DFT results

Ti2CrMoAl12 (P4/mmm) by PBEsol -> volume 15.0 Å³/atom
Fe (Fm-3m) by PBEsol (remark: doubtful) -> volume 9.9 Å³/atom; vs experimental value: volume = 11.58 Å³/atom (diffraction)